According to DFT (PBEsol), a neutral S vacancy defect (site 3 of 3) in ordered Mg₀.₅Zn₀.₅S₀.₇₅Se₀.₂₅ (Pm) (32-atom cell, μi = μi(pure element)) has a defect formation enthalpy ΔHf of 3.73 eV.
According to HSE06 hybrid DFT, the (0 0 1) face of InNiO₃ (Pnma) (7.6 Å thin film) (remark: doubtful) has a computed bandgap energy of 0.98 eV.
According to rev-vdW-DF2, the (1 0 1) face of Hf₃Ru₂Pd (P4/mmm) (12.1 Å thin film) (remark: doubtful: it includes the strain energy of another functional's geometry) has an E_surf of 2.56 J/m2.
According to PBEsol+D3(BJ), ordered Ba₀.₅Sr₀.₅Au₃Ga₂ (P6/mmm) (remark: doubtful) has a near-Fermi-level density of states (DOS, window half-width ≈ 0.4 eV) of 0.460 states/eV per atom.
At the HSE12s level, MgVGe (P4/nmm) shows a near-Fermi-level density of states (DOS, window half-width ≈ 0.4 eV) of 0.470 states/eV per atom.
According to r2SCAN meta-GGA, ordered Ga₁.₅Al₁.₅NP₂ (Pm) has a computed largest eigenvalue gap in the neighborhood of the Fermi level of 0.585 eV and a computed E_LUMO − E_HOMO of 0.585 eV.
According to r2SCAN+rVV10, a sheet of ZrTeHI (remark: doubtful) has a conduction band minimum below the vacuum level of 2.76 eV.
According to r2SCAN meta-GGA, a neutral Zr-on-Sb antisite (site 1 of 2) in Zr3Pd4Sb4 (I-42m) (33-atom cell, from the pure elements) has a defect formation enthalpy ΔHf of 3.67 eV.
At the HSE06 hybrid DFT level, Ba₂AsH (P4/nmm) shows an effective mass of electrons of 0.29 m0.
At the PET-OMat-S (machine-learned potential) level, neutral Fe on the Al site in Fe₅Al₃ (Im-3m) (32-site supercell, μ_Al at the Al-rich limit) shows a defect formation enthalpy ΔHf of 1.16 eV.
At the HSE06 hybrid DFT level, Al at the Si position in ZnIn₆SiN₈ (P-42m) (site fraction 1/4) shows a computed largest eigenvalue gap in the neighborhood of the Fermi level of 0.792 eV, a computed E_LUMO − E_HOMO of 0.000 eV and a maximum atom-resolved spin moment of 0.094 μ_B.
According to PBEsol+SOC, Na3HoCl6 (P21/c) has a maximum atom-resolved spin moment of 3.679 μ_B and a maximum on-site orbital magnetic moment (absolute value) of 3.266 μ_B.
At the DD-RSH-CAM level, the neutral F self-interstitial in NaSnGaF₆ (P312) (27 atoms per supercell) shows a computed E_LUMO − E_HOMO of 4.178 eV, a net spin magnetisation per cell of 1 μ_B and a maximum atom-resolved spin moment of 0.244 μ_B.
According to HSE12s, the (001) surface of LaCrF6 (Fm-3m) (12.6 Å film) has a magnetic moment per atom of 0.38 μ_B/atom.
According to DFT-LDA, the (0 1 0) face of ScRh₆Ga₅ (Cmmm) (19.2 Å thin film) has a near-Fermi-level density of states (DOS, window half-width ≈ 0.2 eV) of 0.345 states/eV per atom.
At the r2SCAN meta-GGA level, a neutral Pd vacancy defect (site 2 of 3) in CaPd₆Cu₆ (C2/m) (26 atoms per supercell) shows an average displacement of first-nearest-neighbor atoms away from the defect site of -0.033 Å and a greatest distance moved by any host atom of 0.092 Å.
According to r2SCAN+SOC, Ru3Ga2Al (Cmmm) (remark: doubtful: it includes the strain energy of another functional's geometry) has a heat of formation of -0.46 eV per atom.
At the PBEsol+D3 level, BaIn₂O₄ (Fd-3m) shows a computed bandgap energy of 1.52 eV. In experiments on BaIn2O4 (monoclinic, P21/c), the band gap is 2.8 eV (powder, diffuse reflectance).
According to MACE-MPA-0 (machine-learned potential), Cl substituting for O in pyrite-type PbO2 (Pa-3) (1 in 16) has a substitution energy E_sub of 0.59 eV.
According to DFT (PBEsol), Mn₂Fe₄CoNiPd₄ (Pmm2) has a ρ_calc of 9.505 g/cm³, a nearest-neighbor distance averaged over all atoms of 2.562 Å, a unit-cell parameter a of 2.684 Å, a lattice parameter b of 3.537 Å, a unit cell dimension c of 16.13 Å and an average distance d_avg from Ni to the 12 nearest atoms of 2.584 Å.
According to PET-OMat-S (machine-learned potential), Ti at the Ta position in GdTaO₄ (P2/c) (site fraction 1/4) has a substitution energy E_sub of 1.55 eV.
According to PET-OMat-S (machine-learned potential), a neutral Si vacancy (next to 1 Ge and 3 Si) in GeSi3 (Pmm2) (32-atom cell, Ge-rich) has a defect formation enthalpy ΔHf of 3.41 eV.
According to DFT (PBEsol), MnNi4Si2Ge4 (I-42m) has a magnetic moment per atom of 0.36 μ_B/atom.
According to r2SCAN+SOC, Al substituting for Ge in BaSrPtGe (R3m) (1 in 7) has a substitution energy E_sub of 0.31 eV.